Simulation summary

| compound | space group | system | observed | method | remark | result |
|---|---|---|---|---|---|---|
| CaSnO3 | Pm-3m | on the lattice of SrSnO3 | unstrained CaSnO3 (orthorhombic, Pnma): longitudinal speed of sound 6.97 km/s (polycrystal), transverse speed of sound 4.02 km/s (polycrystal) | optB88-vdW | - | Poisson's ratio (Hill) 0.229; longitudinal acoustic velocity (polycrystalline average) 6.723 km s⁻¹; S-wave velocity of the polycrystalline material 3.986 km s⁻¹; θ<sub>D</sub> from the mean sound velocity 545.5 K |
| Pt<sub>3</sub>Au | Pm-3m, cubic | - | - | PBEsol | - | bulk modulus B 258 GPa |
| PdNi3Ge2Si2 | Pm | -0.75% biaxial strain in the (010) plane | - | PBE | - | mean atomic volume 13.6 Å3/atom |
| PbGe7 | P3m1 | +3.6% uniaxial strain along [1-100], other dimensions held | - | PBEsol | - | calculated band gap 0.00 eV |
| Zn4SnGeSi2N8 | P1 | -3% biaxial strain in the (001) plane | - | PBE | - | E<sub>strain</sub> 22.21 meV per atom; average of the two in-plane principal stresses (tension taken as positive) -10.13 GPa |
| C | P4<sub>3</sub>2<sub>1</sub>2, tetragonal | - | - | AIREBO (force field) | doubtful: it relaxed to a cell whose proportions differ from the given one's by over 8% | energy relative to the diamond cubic phase 1055 meV per atom |
| bcc Fe | - | - | shear modulus 81 GPa (bcc), Young's modulus 205 GPa (polycrystal, mean of compiled measurements), C11 233 GPa (α, single crystal), C12 136 GPa (single crystal, 300 K), C44 116 GPa (bcc, 250 K) | PET-OMat-S (machine-learned potential) | - | arithmetic mean of the Voigt and Reuss shear moduli 81.41 GPa; Hill-averaged Young's modulus 199.9 GPa; elastic stiffness constant C<sub>11</sub> 203.6 GPa; elastic stiffness constant C<sub>12</sub> 81.94 GPa; elastic stiffness constant C<sub>44</sub> 98.91 GPa |
| tetragonal HfO<sub>2</sub> | - | -1.2% biaxial strain parallel to (100) | unstrained HfO2 (monoclinic, P21/c): band gap 6.0 eV (approximate) | HSE06@PBE | - | calculated band gap 6.47 eV |
| GaAl<sub>3</sub>O<sub>6</sub> | R32, rhombohedral | - | - | PBEsol | - | mean atomic volume 8.9 Å3/atom |
| InGaPSb | Pm, monoclinic | - | - | PBEsol | - | mean atomic volume 26.8 Å3/atom |
| Mn<sub>2</sub>PdZn | P4/mmm, tetragonal | - | - | rVV10 | - | mean atomic volume 14.6 Å3/atom |
| ZnGa<sub>2</sub> | Fm-3m, cubic | - | - | r2SCAN | - | density of states within about 0.2 eV of the Fermi energy 0.317 states/eV per atom; average electron speed at the Fermi level 13.36 10⁵ m/s |
| lautite (CuAsS) | Pnma, orthorhombic | +1% biaxial strain parallel to (001) | unstrained CuAsS (Pnma): volume 19.37 Å³/atom (diffraction) | r2SCAN | - | mean atomic volume 19.4 Å3/atom |
| AgTlS<sub>2</sub> | I-4m2, tetragonal | - | - | PBEsol | - | formation energy from the elements 0.08 eV/atom |
| MgZn3O4 | P-4m2 | +4.5% uniaxial strain along [110], other dimensions held | - | PBEsol | - | uniaxial tensile stress (negative in compression) 7.255 GPa |
| K3NbO8 | I-42m | - | - | PBEsol | - | softest optical mode frequency at q = 0 (negative if unstable) 29.05 cm⁻¹; orientationally averaged electronic relative permittivity ε<sub>r</sub>,∞ 2.818; directionally averaged long-wavelength refractive index 1.679; extraordinary minus ordinary refractive index 0.001 |
| ScB<sub>2</sub>N<sub>3</sub> | P6<sub>3</sub>/mmc, hexagonal | - | - | rev-vdW-DF2 | - | mean atomic volume 8.3 Å3/atom |
| GeSi<sub>2</sub>O<sub>6</sub> | C2, monoclinic | ε_[100] = -2%, uniaxial | - | rigid-ion Morse (force field) | - | mean atomic volume 13.6 Å3/atom |
| VRuO<sub>4</sub> | Cmmm, orthorhombic | (001) biaxial strain, ε<sub>∥</sub> = +2%, ε<sub>⊥</sub> = 0 | - | PBEsol+U | - | calculated band gap 0.00 eV |
| TaNb<sub>3</sub>P<sub>4</sub> | C2/m, monoclinic | - | - | PBE | - | density of states within about 0.2 eV of the Fermi energy 0.733 states/eV per atom |
| WMoSe<sub>2</sub>Te<sub>2</sub> | P3m1, trigonal | +6.75% shear deformation between [11-20] and [0001] | - | GW (G₀W₀@PBE) | - | calculated minimum direct energy gap 1.559 eV |
| MgCd3Zn3Se7 | R3m | +4.5% biaxial strain in the (0001) plane | - | LDA | - | m<sub>e</sub>* 0.09 m_0 |
| Pb<sub>3</sub>SnTi<sub>2</sub>O<sub>9</sub> | P-3m1, trigonal | - | - | SevenNet-l3i5 (machine-learned potential) | - | formation energy from the elements -1.98 eV/atom |
| Mg<sub>2</sub>ZnO<sub>3</sub> | P-3m1, trigonal | (11-20) biaxial strain, ε<sub>∥</sub> = +1%, ε<sub>⊥</sub> = 0 | - | PBEsol | - | orientationally averaged effective hole mass (harmonic average) 1.060 m_0; E<sub>strain</sub> 2.134 meV per atom; average of the two in-plane principal stresses (tension taken as positive) 3.942 GPa |